First-principles data

monoclinic Cu₃V(PO₄)₄ (Pm) | DFT (r2SCAN) | volume per atom: 11.1 Å³/atom
Yb4Bi3 (I-43d) | r²SCAN+rVV10 | volume per atom: 29.9 Å³/atom
orthorhombic Ru₃AlGe₂ (Cmmm) | DFT (r2SCAN) | volume per atom: 13.4 Å³/atom
Cs2MgZn3F12 (R-3m) | DFT (r2SCAN) | volume per atom: 15.2 Å³/atom
Pr3NbO4Cl6 (P63/m) | DFT (r2SCAN) | volume per atom: 20.2 Å³/atom
cubic triiron silicide (Fe₃Si) (Pm-3m) | DFT (r2SCAN) | volume per atom: 11.6 Å³/atom; vs experiment: Fe3Si (Fm-3m): volume 11.24 Å³/atom (diffraction)
orthorhombic La₃Rh₂Pd₂Ge₄ (Immm) | DFT (r2SCAN) | volume per atom: 20.9 Å³/atom
Ca2MgPd2 (P4/mbm) | DFT (r2SCAN) | volume per atom: 22.8 Å³/atom